Simulation summary

We ran DFT (r2SCAN) on Li3CrH6 (space group #148) and found that its magnetic moment is 0.00 μB/atom. When Li2Ga3 (space group #166) is calculated with DFT (r2SCAN), the cell volume per atom is 16.0 Å³ per atom. When VFe2 (space group #139) (transition: Curie) is calculated with PBE linear response, Monte Carlo, the Curie temperature from linear response is 1265 K. We ran r²SCAN+rVV10 on Ta3As2O10F (space group R3) and found that its magnetic moment is 0.00 μB/atom. When KNa3FeO5 (space group #2) is calculated with r²SCAN+U, the cell volume per atom is 12.7 Å³ per atom. We ran DFT (r2SCAN) on Ta4CoRu2Os (space group I4/mmm) and found that its shear modulus is 79 GPa and its elastic modulus (E) is 216 GPa. When Rb3AlC8Cl6 (space group #1) is calculated with r²SCAN+rVV10, the formation energy is -1.18 eV per atom. We ran DFT-PBE on Zr2VW3 (space group R-3m) and found that its formation energy is -0.13 eV per atom. When K2Pd3S4 (space group #69) is calculated with hybrid DFT (HSE06), the magnetic moment is 0.00 μB/atom. We ran DFT (r2SCAN) on Pa3NbS4 (space group #166) (remark: the magnetic order is undecided) and found that its maximum local magnetic moment is 0.68 μB, its magnetization is 0.11 T, its absolute value of the spin polarization at EF is 57 % and its energy advantage of parallel spin alignment over the best alternative arrangement is -4 meV per magnetic atom. When PbCO3 (Pnma) is measured, the band gap is 4.4 eV. When lead carbonate (space group #160) is calculated with hybrid DFT (HSE06), the calculated band-gap energy is 4.82 eV. We ran DFT (r2SCAN) on Li2SiO3 (space group C2/m) and found that its magnetic moment is 0.00 μB/atom. We ran DFT-PBE on Hf2Ga3 (space group #43) and found that its magnetic moment is 0.00 μB/atom. We ran DFT-PBE on Y2In (space group P63/mmc) and found that its density is 5.68 g/cm3, its cohesive energy per atom is 3.96 eV per atom and its total density of states (TDOS) at EF is 1.32 per eV per atom. We ran r²SCAN+rVV10 on BiInTe3 (space group #160) and found that its formation energy is -0.32 eV per atom. We ran DFT-PBE on Pt3Sb (space group #139) and found that its cell volume per atom is 17.2 Å³ per atom. We ran DFT (r2SCAN) on ReAlSi (space group #107) and found that its formation energy is -0.51 eV per atom. When Ti3B4 (space group Immm) is calculated with DFT-PBE, the shear modulus is 214.9 GPa and the elastic modulus (E) is 489 GPa. We ran r²SCAN+rVV10 on MgSn3Br8 (space group R-3m) and found that its first-step mass loss due to Br release is 47.0 %. We ran DFT (r2SCAN) on Cs2RbOsO6 (space group #42) and found that its calculated band-gap energy is 1.33 eV. We ran DFT (r2SCAN) on PdRhSe4 (space group #10) and found that its density is 7.20 g/cm3, its cohesive energy per atom is 3.67 eV per atom and its total density of states (TDOS) at EF is 0.27 per eV per atom. Measurements on TaTe2 (C2/m) find a volume of 26.32 Å³/atom (diffraction). When tantalum ditelluride (space group #11) is calculated with r²SCAN+rVV10, the cell volume per atom is 27.0 Å³ per atom. When CsPtSn (space group #216) is calculated with hybrid DFT (HSE06), the calculated Eg^dir is 1.02 eV. We ran r²SCAN+rVV10 on CrOF (space group Cmcm) and found that its density is 4.05 g/cm3 and its cohesive energy per atom is 5.19 eV per atom. We ran r²SCAN+U on Ni4MnO5 (space group #139) and found that its maximum local magnetic moment is 4.14 μB, its magnetization is 0.00 T and its energy advantage of parallel spin alignment over the best alternative arrangement is -97 meV per magnetic atom. When hexagonal zirconium monophosphide (space group #194) is calculated with hybrid DFT (HSE06), the calculated band-gap energy is 0.00 eV. When UNiGe (space group #62) is calculated with DFT-PBEsol, the maximum local magnetic moment is 0.66 μB, the magnetization is 0.00 T, the absolute value of the spin polarization at EF is 0.0 % and the energy advantage of parallel spin alignment over the best alternative arrangement is -7 meV per magnetic atom. We ran DFT (r2SCAN) on Cu5Mn4O8 (space group #12) (remark: the magnetic order is undecided) and found that its maximum local magnetic moment is 3.52 μB, its magnetization is 0.00 T, its absolute value of the spin polarization at EF is 0.0 % and its energy advantage of parallel spin alignment over the best alternative arrangement is -12.3 meV per magnetic atom. When YMgB8 (space group Cmmm) is calculated with DFT (r2SCAN), the K0 is 164 GPa. We ran DFT-PBE on KGaSiO4 (space group P63) and found that its density is 3.09 g/cm3, its energy relative to competing phases is -61 meV atom⁻¹ and its cohesive energy per atom is 5.26 eV per atom. When Li3BiF6 (space group #2) is calculated with DFT (r2SCAN), the density is 5.54 g/cm3, the energy relative to competing phases is 54 meV atom⁻¹ and the cohesive energy per atom is 4.12 eV per atom. We ran DFT (r2SCAN) on NaNbO2 (space group #194) and found that its density is 5.64 g/cm3, its energy relative to competing phases is -88 meV atom⁻¹ and its cohesive energy per atom is 5.76 eV per atom.